Calculated properties

1. monoclinic B2NP (#8), neutral vacant P site (site 2 of 3), 36-atom cell: r2SCANh computed largest energy gap near the Fermi level 1.171 eV, computed energy gap between occupied and unoccupied states 1.171 eV, total magnetization of the cell 1 Bohr magnetons, largest on-site spin moment 0.332 Bohr magnetons
2. Mn5Si3-type Y5Si3, Ge-on-Si substitution, 1 in 12: DFT (PBEsol) unit-cell edge length a 8.376 Å, unit-cell edge length c 6.286 Å, average of the 11 shortest interatomic distances from the doping site 3.178 Å, relative change in volume per atom 0.169 %
3. tetragonal CsOs2O6 (#141), neutral vacant Cs site, 36-atom cell, from the pure elements: DFT (PBE) (remark: doubtful: it includes the strain energy of another functional's geometry) formation energy E_f 3.30 eV
4. (11-20)-oriented trigonal ordered Sn0.5Ge0.25Si0.25 surface (#156), 4.3 Å film, hydrogen-capped: DFT (PBEsol) E_vac − E_CBM 2.97 eV
5. TiIrO4 (Cmmm), (100) surface, 12.7 Å film: r2SCAN+D3(BJ)-ATM surface energy 1.65 J m-2
6. rhombohedral CdCl2 (#166), nanosheet, 5 layers: DFT-LDA computed band gap 3.22 eV [experiment: bulk CdCl2 (R-3m): band gap 6.4 eV (single crystal, near-normal-incidence reflectance)]
7. ordered CrOBr0.5Cl0.5, nanosheet: DFT (PBEsol) largest on-site spin moment 2.375 Bohr magnetons, alloy formation energy referenced to the corresponding CrOBr and CrOCl sheets -1.791 meV atom⁻¹
8. tetragonal ordered Mg0.5Zn0.5Cl2 (#115), Se-on-Cl substitution (next to 2 Zn), 6.25% Se: r2SCAN+D3(BJ) unit-cell edge length a 3.766 Å, unit-cell edge length c 10.52 Å, average of the 2 shortest interatomic distances from the doping site 2.392 Å, relative change in volume per atom 1.324 %
9. (010)-oriented orthorhombic Au2O3 surface (#43), 9.6 Å film: r2SCAN meta-GGA mean nearest-neighbour distance 1.976 Å, vertical distance between the film's topmost and bottommost nuclei 8.436 Å, shortest nearest-neighbor distance 1.948 Å
10. HfSn3Si2Ge2O16 (Pmm2): DFT (PBE) average distance between Hf and its 6 nearest neighbours 2.071 Å
11. (11-20)-oriented rhombohedral ordered InP0.4As0.2Sb0.4 surface (#160), 4.4 Å film: DFT (PBEsol) ionization potential 5.09 eV
12. (010)-oriented chalcostibite-type CuSbSe2 surface, 4.0 Å film: r2SCAN meta-GGA (remark: doubtful: it includes the strain energy of another functional's geometry) surface energy 0.18 J m-2
13. trigonal In3P2As (#164), Cd-on-In substitution (next to 3 As and 3 P), 16.7% Cd: DFT-LDA density of states within about 0.4 eV of the Fermi energy 0.491 states/eV per atom
14. (010)-oriented orthorhombic ordered PtIn1.5Al0.5 surface (#65), 12.5 Å film: DFT (PBEsol) mean nearest-neighbour distance 2.620 Å, vertical distance between the film's topmost and bottommost nuclei 11.66 Å, shortest nearest-neighbor distance 2.535 Å
15. Ga4PAs3 (R3m), neutral P vacancy, under -0.5% of biaxial strain in the (0001) plane ({111} on the underlying cubic axes), 32-atom cell: DFT (PBE) mean outward relaxation of the nearest neighbours around the defect -0.088 Å, displacement d_max of the most displaced host atom 0.462 Å
16. (11-20)-oriented wurtzite BP surface (#186), 4.8 Å film: DFT (PBE) mean nearest-neighbour distance 1.902 Å, vertical distance between the film's topmost and bottommost nuclei 3.427 Å, shortest nearest-neighbor distance 1.879 Å
17. (100)-oriented orthorhombic HfPtGe2 surface (#31), 5.7 Å film: r2SCAN+SOC (remark: doubtful) density of states within about 0.2 eV of the Fermi energy 0.275 states/eV per atom
18. orthorhombic Mg6SiSnGe (#44): DFT (PBE) modulus of rigidity (Hill average) 38.31 GPa, Hill Young's modulus EH 90.90 GPa, Γ-point frequency of the computational cell's topmost phonon branch 292.3 cm⁻¹, excess enthalpy over a mechanical mixture of Immm Mg6SiGe2 and Immm Mg6SiSn2 6.563 meV atom⁻¹, Hill-averaged Poisson ratio 0.186, longitudinal acoustic velocity (polycrystalline average) 5.848 km s⁻¹
19. (0001)-oriented hexagonal Ga2Se3 surface (#178), 16.0 Å film: HSE06@PBE computed band gap 1.88 eV [experiment: bulk Ga2Se3 (phase not stated): band gap 1.9 eV]
20. Hf3ZrS5Se3 (Cm): DFT-LDA computed largest energy gap near the Fermi level 0.303 eV, computed energy gap between occupied and unoccupied states 0.303 eV
21. 3R-MoSSe (R3m): PET-OMAD-S+D3(BJ) (machine-learned potential) atomic volume 17.3 Å³ per atom
22. monoclinic NiCu4 (#12): PET-OMat-S (machine-learned potential) E_form 0.00 eV atom⁻¹
23. trigonal HfSnS2Se2 (#156), neutral vacant S site (next to 3 Hf), 24-atom cell: r2SCAN meta-GGA (remark: doubtful: the moment doesn't fit the electron count, so bands are partly filled on this k-mesh) computed largest energy gap near the Fermi level 0.296 eV, computed energy gap between occupied and unoccupied states 0.000 eV
24. (10-10)-oriented 2H-GaAs surface, 3.5 Å film: DFT (PBE) ionization potential 5.23 eV [experiment: GaAs (F-43m): ionisation energy 5.47 eV (vacuum-cleaved surface)]